Crystal & Symmetry & Method & Remark & Highest Γ-point phonon frequency [cm⁻¹] & measured \\
\hline
BaNiN3 & C2/m & DFT (r2SCAN) & without LO-TO splitting & 2002 & - \\
MnAlGe & Pnma & DFT (r2SCAN) & without LO-TO splitting & 334 & - \\
clinopyroxene zinc metasilicate & C2/c & DFT (r2SCAN) & without LO-TO splitting & 1066 & - \\
BaAsSe$_{3}$ & P2$_{1}$/c & r2SCAN+rVV10 & without LO-TO splitting & 318 & - \\
AlGeTe$_{3}$ & P$\bar{3}$1m & r2SCAN+rVV10 & without LO-TO splitting & 293 & - \\
ordered Mg$_{0.5}$Hg$_{0.5}$Te & R3m & r2SCAN+rVV10 & without LO-TO splitting & 248 & - \\
zinc molybdate & P2$_{1}$/c & DFT (r2SCAN) & without LO-TO splitting & 949 & ZnMoO4 (P2/c): highest zone-centre phonon = 878 cm⁻¹ (powder, FT-Raman) \\
Rb2AgGaF6 & Fm-3m & DFT (r2SCAN) & without LO-TO splitting & 545 & - \\
yttrium cobalt boride (YCo$_{4}$B$_{4}$) & P4$_{2}$/nmc & DFT (r2SCAN) & without LO-TO splitting & 819 & - \\
strontium ruthenium oxide (SrRu$_{2}$O$_{6}$) & P6$_{3}$/mcm & DFT (r2SCAN) & without LO-TO splitting & 652 & SrRu2O6 (layered hexagonal, Ru honeycomb, P-31m): highest zone-centre phonon = 632.5 cm⁻¹ (powder, 300 K, polarized Raman) \\
MnPtO4 & Cmmm & r2SCAN+U & has imaginary modes; without LO-TO splitting & 730 & - \\
lanthanum manganese titanium sulfide (La$_{2}$MnTiS$_{6}$) & P2$_{1}$/c & DFT (r2SCAN) & without LO-TO splitting & 347 & - \\
barium gallium bismuth oxide (Ba$_{2}$GaBiO) & P2$_{1}$/m & r2SCAN+rVV10 & without LO-TO splitting & 475 & - \\
Nb3ICl7 & P3m1 & r2SCAN+rVV10 & without LO-TO splitting & 369 & - \\
K$_{2}$Co(CO$_{3}$)$_{2}$·4H$_{2}$O & P2$_{1}$/c & r2SCAN+U+rVV10 & without LO-TO splitting & 3384 & - \\
4H-barium ruthenate & P6$_{3}$/mmc & DFT (r2SCAN) & without LO-TO splitting & 621 & BaRuO3 (4-layer polytype, P63/mmc): highest zone-centre phonon = 619 cm⁻¹ (film, 300 K, Raman scattering) \\
tantalum cobalt aluminum antimonide (Ta$_{2}$Co$_{2}$AlSb) & I$\bar{4}$2d & DFT (r2SCAN) & without LO-TO splitting & 356 & - \\
copper manganese hafnium selenide (CuMnHfSe$_{4}$) & Imma & DFT (r2SCAN) & without LO-TO splitting & 235 & - \\
CrSbTe & P2$_{1}$3 & DFT (r2SCAN) & without LO-TO splitting & 230 & - \\
indium tellurate & P321 & DFT (r2SCAN) & without LO-TO splitting & 769 & - \\
AgMn2InSe4 & I-42m & r2SCAN+rVV10 & without LO-TO splitting & 225 & - \\
HfNF & P21/c & DFT (r2SCAN) & without LO-TO splitting & 839 & - \\
BaSrMgSb2 & Cmc21 & r2SCAN+rVV10 & without LO-TO splitting & 248 & - \\
Bi(HSeO$_{3}$)(SeO$_{3}$) & Cmc2$_{1}$ & r2SCAN+rVV10 & without LO-TO splitting & 3696 & - \\